First-principles data

Calculations on MgAl2S4 (Pnma) with DFT (PBEsol) yield a distance from S to its farthest first-shell neighbor of 2.629 Å.
With HSE03, we obtain for titanium dioxide (P3$_{2}$21) (at the lattice parameters of SnO$_{2}$) a computed min. direct gap of 4.876 eV. In the lab, unstrained TiO2 (anatase, I41/amd) shows a smallest direct gap of 3.5 eV.
With HSE06 hybrid DFT, we obtain for barium iron niobate (I4/mmm) a largest single-site spin moment (m$_{max}$) of 4.226 μB.
With optB86b-vdW, we obtain for GaGe (F-43m) (remark: without LO-TO splitting) a highest optical phonon frequency at Γ of 194 cm-1.
Calculations on InScN$_{2}$ (Cm) with PET-OMat-S (machine-learned potential) yield a formation energy per atom of -0.84 eV per atom.
Calculations on L12 Fe3Ni (Pm-3m) with DFT (PBEsol) yield an a of 3.483 Å, a density of 8.888 g/cm3, a ⟨d$_{NN}$⟩ of 2.463 Å, a shortest Fe–neighbor distance in the first coordination shell of 2.463 Å and a distance from Fe to its farthest first-shell neighbor of 2.463 Å.
Calculations on SiO2 (Cc) (at 4 GPa) with r2SCAN meta-GGA yield a computed min. direct gap of 6.650 eV. In experiments on SiO2 (P42/mnm) at ambient pressure, the optical gap is 8.75 eV (single crystal, 290 K, optical absorption threshold).
Calculations on zinc-blende cadmium selenide (under 6 GPa pressure) with HSE06 hybrid DFT yield a computed min. direct gap of 1.466 eV. In experiments on CdSe (zincblende, F-43m) at ambient pressure, the band gap is 1.7 eV (300 K).
Calculations on TiMoS$_{4}$ (P-6m2) (ε = +1.5% along [1-100], all other strain components zero) with DFT-LDA (remark: doubtful: the average over energy may be far from the value at the Fermi level itself, and can even change the other way) yield a DOS near E$_{F}$ (about ±0.2 eV) of 0.237 states/eV per atom.
With PET-MAD-S 1.6+D3(BJ) (machine-learned potential), we obtain for InGaSb2 (P3m1) (+2% uniaxial strain along [1-100]) a cell volume per atom of 31.8 A^3/atom.
With HSE03, we obtain for boron nitride (P6$_{3}$/mmc) (under biaxial strain of +2.4% in the (0001) plane) a computed bandgap of 4.45 eV. As measured, unstrained BN (hexagonal, P63/mmc) has a band gap of 6.4 eV (approximate).
With r2SCAN meta-GGA, we obtain for LuNi$_{2}$Si$_{2}$ (I4/mmm) ((001) biaxial strain, ε$_{∥}$ = -3%, ε$_{⊥}$ = 0) a ⟨d$_{NN}$⟩ of 2.371 Å, a shortest Si–neighbor distance in the first coordination shell of 2.237 Å and a distance from Si to its farthest first-shell neighbor of 2.316 Å.
Calculations on fcc Fe (Fm-3m) with r2SCAN meta-GGA (remark: not the ground state) yield a DOS near E$_{F}$ (about ±0.2 eV) of 0.790 states/eV per atom, a Fermi velocity averaged over the Fermi surface of 4.500 10⁵ m/s, a spin polarisation near the Fermi level of -66.85 % and a largest single-site spin moment (m$_{max}$) of 2.921 μB. Measurements on it find an ordered moment of 0.7 μB (fcc, for Fe, metastable fcc phase).
Calculations on rock-salt barium telluride (ε = -4.5% along [111], all other strain components zero) with DFT (PBEsol) yield a ⟨d$_{NN}$⟩ of 3.433 Å, a shortest Te–neighbor distance in the first coordination shell of 3.433 Å and a distance from Te to its farthest first-shell neighbor of 3.433 Å.
Calculations on indium bismuthide (P6$_{3}$/mmc) with r2SCAN meta-GGA yield a formation energy per atom of 0.05 eV per atom.
With r2SCAN meta-GGA, we obtain for MoNbN (P3m1) a computed bandgap of 0.00 eV.
Calculations on Tl$_{2}$BiSbSe$_{4}$ (C2/m) (under biaxial strain of +1% in the (010) plane) with DFT (PBEsol) yield an a of 15.09 Å, a lattice constant b of 4.169 Å, a unit cell dimension c of 7.343 Å, a density of 7.688 g/cm3, a ⟨d$_{NN}$⟩ of 2.975 Å and a shortest Se–neighbor distance in the first coordination shell of 2.891 Å.
Calculations on magnesium orthosilicate (P-3m1) (initially C2/m) with DFT (PBEsol) yield a formation energy per atom of -2.71 eV per atom. As measured, Mg2SiO4 (Pnma) has a formation enthalpy of -2177 kJ/mol, or -3.223 eV/atom (298 K, Kubaschewski's thermochemical tables).
With DFT (PBE), we obtain for Sr$_{6}$CN$_{2}$Te (P4/mmm) (remark: doubtful: it includes the strain energy of another functional's geometry) a formation energy per atom of -0.34 eV per atom.
With DFT (PBEsol), we obtain for a two-dimensional (2D) nanosheet of Sc$_{2}$SeTe$_{2}$ (-2.4% in-plane uniaxial strain perpendicular to the shortest lattice vector) a computed min. direct gap of 0.842 eV.
With MACE-MPA-0 (machine-learned potential), we obtain for Na$_{2}$TaNbO$_{6}$ (P4/mmm) a cell volume per atom of 12.8 A^3/atom.
Calculations on In3GaAl2P6 (P3m1) (+2.25% shear strain between [11-20] and [0001]) with DFT-LDA yield a computed min. direct gap of 0.739 eV.
Calculations on CrTiCN (Cm) with WC (remark: doubtful: it includes the strain energy of another functional's geometry) yield a formation energy per atom of -0.83 eV per atom.
Calculations on In$_{2}$Ga$_{2}$SSe$_{3}$ (P3m1) (ε = -3% along [11-20], all other strain components zero) with HSE06 hybrid DFT yield a computed min. direct gap of 1.482 eV.